First-principles data

Heusler Pd2TiSn (Fm-3m) by SCAN -> ΔHf -0.65 eV/atom
Sr2CuO2Br2 (I4/mmm) by DFT (LDA) -> volume 18.2 Å³ per atom [measured: volume 19.50 Å³/atom (diffraction)]
CuAu-type IrNb by r2SCAN+D4 -> lattice constant a 2.855 angstrom, c-axis lattice parameter 3.858 angstrom [measured: a = 2.85, c = 3.861 Å (diffraction)]
Fe2MgO4 (Imma) by HSE06+D3 (remark: D3 may have made this false; without LO-TO splitting) -> highest-frequency Γ mode without LO–TO splitting 736 cm^-1
rock-salt NaF (Fm-3m) by DFT-PBEsol -> lattice constant a 4.636 angstrom [measured: a = 4.634 Å (villiaumite, rock salt, 298 K, X-ray diffraction)]
Ba3Se7Th (Imm2) by HSE06, corrected for spin-orbit coupling -> calculated energy gap 1.83 eV
sylvite (ClK) by PET-OMat, harmonic, on a structure that the potential relaxed and DFT didn't (remark: without LO-TO splitting) -> highest-frequency Γ mode without LO–TO splitting 125 cm^-1 [measured: highest zone-centre phonon 145.4 cm⁻¹]
CdCsDySe3 (Cmcm) by vdW-DF3-opt2 -> volume 30.7 Å³ per atom [measured: volume 31.00 Å³/atom (153 K, diffraction)]